Calculated properties

* Li$_5$SbO$_5$ (#12), uniaxial strain ε = +3% along [001]: GGA-PBEsol lowest optical phonon at the zone centre (negative if imaginary) 134.6 cm⁻¹, mean electronic relative permittivity 3.297, long-wavelength refractive index (mean over directions) 1.816
* cubic Li3Bi (Fm-3m): PBEsol+SOC lowest optical phonon at the zone centre (negative if imaginary) 163.7 cm⁻¹
* tantalum molybdenum nitride (TaMoN) (#156): PET-OMAD-S (machine-learned potential) bulk modulus 276 GPa
* hafnium niobium nitride (Hf$_5$Nb$_2$N$_7$) (#12), with the lattice vectors of Ti$_5$Nb$_2$N$_7$: GGA-PBE mean distance to the nearest neighbour 2.130 Å, mean distance from the Hf site to its 6 nearest neighbours 2.148 Å
* Ag-Cu-Sn compound Ag$_3$Cu$_3$Sn$_2$ (#38), (001) plane strained biaxially by -0.8%: PET-OMat-S (machine-learned potential) energy relative to the unstrained cell 0.565 meV/atom, mean in-plane stress, positive in tension -0.638 GPa
* AsNbO$_4$ (#63): LDA+U hole mass (harmonic mean over directions) 0.462 m_e
* tetragonal WSi$_2$ (#139): r²SCAN density of states within about 0.2 eV of the Fermi level 0.069 states/eV per atom, energy relative to the P6222 structure -73.27 meV/atom
* ordered InGa$_{0.5}$Al$_{0.5}$S$_3$ (#8), (010) plane strained biaxially by +3%: GGA-PBEsol lattice constant a 13.42 Å, lattice constant b 3.628 Å, lattice constant c 10.30 Å, density 3.756 g/cm³, mean distance to the nearest neighbour 2.410 Å, shortest distance from In to its first shell of neighbours 2.486 Å
* alpha-Ge$_3$N$_4$, uniaxial strain ε = +1% along [0001]: GGA-PBE energy relative to the unstrained cell 0.991 meV/atom, uniaxial stress, positive in tension 2.587 GPa
* bcc Ta: DFT-LDA volume 17.2 Å³/atom [experiment: volume = 18.06 Å³/atom (diffraction)]
* cubic perovskite LaAlO$_3$, uniaxial strain ε = -1% along [110]: SCAN electron effective mass 0.54 m_e
* LuH$_2$Cl (#191): GGA-PBEsol bulk modulus 67 GPa